## tantalum tungsten carbide Ta3W2C5 [C2/m], biaxially strained by -4.5% in the (001) plane
GGA-PBEsol results
V/N: 10.1 Å^3/atom

## vanadium molybdenum nitride VMoN2 [P-3m1]
GGA-PBEsol results
wavenumber of the lowest-lying optical phonon at the Brillouin zone centre (negative if imaginary): 233.2 cm^-1

## Ge2HfTiO6 [P4/mmm], keeping the Sn2HfTiO6 lattice
r²SCAN results
remark: doubtful
hole effective mass (harmonic mean over directions): 1.611 m_0

## cubic perovskite BaZrO3, at 4.5 gigapascals
GGA-PBE results
V/N: 14.7 Å^3/atom
measured: BaZrO3 (Pm-3m) at ambient pressure: volume = 14.73 Å³/atom (diffraction)

## NbPBr [P-6m2]
PBE+D3(BJ) results
E_form: -0.50 eV per atom

## MgSnO2 [P4/nmm]
LDA results
E_form: -2.02 eV per atom

## gold indium antimonide Au2InSb [P4/mmm]
r²SCAN results
remark: doubtful
DOS near E_F (about ±0.2 eV): 0.361 states/eV per atom

## AuBS2 [Pmc21]
rev-vdW-DF2 results
theoretical density: 5.750 g/cm³
average nearest-neighbor distance ⟨d_NN⟩: 2.031 angstrom
lattice constant a: 3.057 angstrom
length of lattice vector b: 4.261 angstrom
c: 12.06 angstrom
avg. NN distance at the Au site (5 neighbors): 2.707 angstrom